Task: estimate the r2SCAN+rVV10 result for Na3Dy5Cl18 in P3.
Answer: formation energy -2.57 eV atom⁻¹

Task: estimate the DFT-r2SCAN result for ScNbO₄ (scandium niobate) in P4̄2₁m.
Answer: density 4.71 g/cm³, energy relative to the most stable decomposition products 30 meV atom⁻¹ and cohesive energy 6.97 eV atom⁻¹

Q: What does DFT-r2SCAN give for CsCl-type ThBi?
A: The formation energy is -0.66 eV atom⁻¹.

Q: What does r2SCAN+rVV10 give for ZnNiF₆ in R3̄?
A: The net magnetization is 0.00 Bohr magnetons per atom.

Q: What does DFT-r2SCAN give for InSnF3 in P212121?
A: The effective mass of electrons is 0.70 mₑ.

Task: estimate the DFT-r2SCAN result for GeO(SO₄) in C2/c.
Answer: formation energy -1.45 eV atom⁻¹

Task: estimate the DFT-r2SCAN result for the TlHf₂ZrS₆(0001) surface in P6̄2m (alt. termination).
Answer: electron work function 2.67 eV

Task: estimate the r2SCAN+rVV10 result for CuScS₂ in P3m1.
Answer: formation energy -1.51 eV atom⁻¹

Q: What does DFT-r2SCAN give for PaRh3Be in Pm-3m?
A: The elastic shear modulus is 58 GPa and the Young modulus is 158 GPa.

Task: estimate the DFT-r2SCAN result for CaSiN2 in P212121.
Answer: average volume per atom 11.9 Å3/atom
Measurements on CaSiN2 (Pbca) find a volume of 12.11 Å³/atom (150 K, diffraction).

Task: estimate the DFT-HSE06 result for YAlF₆ in R3̄.
Answer: computed Eg (direct) 10.33 eV

Task: estimate the DFT-HSE06 result for NbIO₆ in P2₁/c.
Answer: computed Eg (direct) 3.14 eV

Task: estimate the a hybrid's calculation of manganese's light (HSE06 ΔSCF on r2SCAN+U's structure, scaled to measurement) result for monoclinic LaTaO4 in P21/c.
Answer: Mn⁴⁺ ²E emission energy 1.80 eV

Q: What does Quantum ESPRESSO (PBE, charged gate) give for Cl|Si3|CN at −2% strain with 25×10¹² electrons per cm²?
A: The electric-field-induced change in Eg is 4 meV, the gate bias (VG) is 1.67 V and the gate-stack CET is 1.48 nm.

Q: What does r2SCAN+rVV10 give for the (111) surface of LaPt in Pmma?
A: The electron work function is 2.72 eV.

Q: What does our DFT code (PBEsol) give for Si: the Si(001) surface with 1 C, 2 Si and 2 H added, structure da0d65?
A: The energy relative to the starting structure is -0.46 eV.

Task: estimate the DFT-HSE06 result for pyrochlore Lu2Ge2O7 in Fd-3m.
Answer: computed Eg (direct) 5.50 eV

Q: What does DFT-HSE06 give for LiBiZrF₈ in I4̄?
A: The computed Eg (direct) is 7.35 eV.

Q: What does DFT-r2SCAN give for the IrPt₅Sn₂(112) surface in I4mm?
A: The specific surface energy is 1.34 J m-2.

Q: What does DFT-r2SCAN give for Ce3Ni2B2N3 in I4/mmm?
A: The net magnetization is 0.19 Bohr magnetons per atom.

Q: What does our DFT code (PBEsol) give for WSe2: monolayer WSe2 with 3 Si added and 2 Se removed, structure 0bdd84?
A: The energy relative to the starting structure is -2.08 eV.

Task: estimate the VASP (PBEsol with hybrid band edges) result for GaAs doped to 10^19 cm⁻³ with beryllium and grown at 1000 °C in 10^0 bar of hydrogen with the anion chemical potential a fraction 0.58 of the way from the anion-poor to the anion-rich limit.
Answer: log10 of the free hole concentration p in cm⁻³ 19.00, log10(compensating charge concentration [cm^-3]) 16.41, log10 dopant solubility [cm^-3] 20.53 and supersaturation Δμ -0.724 eV

Q: What does our DFT code (LDA) give for ⅔ Cl + ⅓ CN on Si(111) at −2% strain?
A: The grafting energy is -0.478 eV per site and the vacuum level relative to the conduction band minimum is 6.57 eV.

Q: What does the study of a defect (r2SCAN+rVV10, against HSE06's band edges) give for Sb incorporated on the Te sublattice in Ra₂TeSe in R3̄m?
A: The formation energy of the defect with the Fermi level at mid-gap, under growth conditions that favour it is 0.81 eV.